[HSEsol] perite PbBiO2Cl: calculated band gap = 3.04 eV [experiment: optical gap = 2.45 eV (at an unstated temperature, by diffuse reflectance, on a powder)]
[r2SCAN+rVV10+SOC] 14H-PbI2 (P3m1), nanosheet, 4 layers thick: calculated band gap = 1.80 eV [experiment: PbI2 (R-3m): band gap = 2.98 eV (film, 1 layer, scanning tunnelling spectroscopy)]
[HSE] Sc6CN2, (100) film, about 14 Å thick (on the ordered crystal's own axes): calculated band gap = 0.00 eV
[HSE] TiTaNbRu3 (P4mm): calculated band gap = 0.00 eV
[HSE] Ag2Al2S2TeSe (P1): calculated band gap = 2.51 eV
[r2SCAN+SOC] V3Ag2 (110) surface (I4/mmm), film thickness 4.2 Å: calculated band gap = 0.00 eV
[HISS] FePd4CoPt3 (Cm): calculated band gap = 0.00 eV
[r2SCAN+D4] Cs2TeCl4Br2 (100) surface (I4/mmm), film thickness 7.5 Å: calculated band gap = 2.84 eV